r²SCAN run on SnSi3O8 (C2) (remark: doubtful: it includes the strain energy of another functional's geometry) finished: formation energy per atom = -2.6 eV per atom
MACE-MPA-0 (machine-learned potential) run on CuS (Fm-3m, No. 225) (remark: doubtful: it includes the strain energy of another functional's geometry) finished: formation energy per atom = 0.0 eV per atom; vs experiment: CuS (hexagonal, P63/mmc): formation enthalpy = -53 kJ/mol
MACE-MPA-0 (machine-learned potential) run on TaNbCN (Pmm2) finished: formation energy per atom = -0.6 eV per atom
SevenNet-l3i5 (machine-learned potential) run on MoMn (R-3m) (remark: not the ground state) finished: formation energy per atom = 0.2 eV per atom
r2SCAN+D3(BJ) run on AgSe2NbO7 (Cmcm) finished: formation energy per atom = -1.4 eV per atom
GGA-PBEsol run on TaAlO4 (Cmc21, No. 36) (remark: doubtful: it includes the strain energy of another functional's geometry) finished: formation energy per atom = -2.7 eV per atom
WC run on SnZrPb2O6 (P4/mmm, No. 123) (remark: doubtful: it includes the strain energy of another functional's geometry) finished: formation energy per atom = -2.0 eV per atom
AM05 run on L12 Pd3Sc (Pm-3m, No. 221) (remark: doubtful: it includes the strain energy of another functional's geometry) finished: formation energy per atom = -0.8 eV per atom
r2SCAN+D4 run on 2H-CdI2 (remark: doubtful: it includes the strain energy of another functional's geometry) finished: formation energy per atom = -0.9 eV per atom; vs experiment: formation enthalpy = -48 kcal/mol (CdI2 type, 298 K)
GGA-PBEsol run on HfSiC2 (P63mc, No. 186) finished: formation energy per atom = 0.0 eV per atom
r2SCAN+rVV10 run on SrGeO3 (R32, No. 155) finished: formation energy per atom = -2.2 eV per atom
SevenNet-0+D3(BJ) (machine-learned potential) run on TaAlLa2O7 (Cmmm, No. 65) finished: formation energy per atom = -2.9 eV per atom
GGA-PBEsol run on Sn4V4Co3 (P3m1, No. 156) (remark: doubtful) finished: formation energy per atom = 0.0 eV per atom
PET-MAD-S 1.6 (machine-learned potential) run on zinc-blende CuCl (F-43m), started as R3m finished: formation energy per atom = -0.6 eV per atom; vs experiment: formation enthalpy = -137 kJ/mol (298 K)
GGA-PBEsol run on B32 CdLi finished: formation energy per atom = -0.3 eV per atom
DFT-LDA run on Ge9Si (R3m) finished: formation energy per atom = 0.0 eV per atom
r²SCAN run on AlRu8Ta3 (R3m, No. 160) finished: formation energy per atom = 0.0 eV per atom
vdW-DF-cx run on TlCu2Se2 (I4/mmm, No. 139) finished: formation energy per atom = -0.2 eV per atom; vs experiment: formation enthalpy = -118.6 kJ/mol (298 K, EMF of cells with a Cu+ solid electrolyte)
GGA-PBE run on Pd6SnGeSi (P-6) finished: formation energy per atom = -0.6 eV per atom
MACE-MPA-0 (machine-learned potential) run on rhombohedral Co17Th2 finished: formation energy per atom = -0.1 eV per atom
PBE+U run on EuZn2Sn2 (P4/nmm) finished: formation energy per atom = -0.4 eV per atom
GGA-PBE run on Pd3CoHf2Si4 (C222, No. 21) finished: formation energy per atom = -0.7 eV per atom
PBE+U run on Co3EuSi2 (Imma, No. 74) finished: formation energy per atom = -0.5 eV per atom
GGA-PBEsol run on Ge2N2O (Cmc21) finished: formation energy per atom = -0.6 eV per atom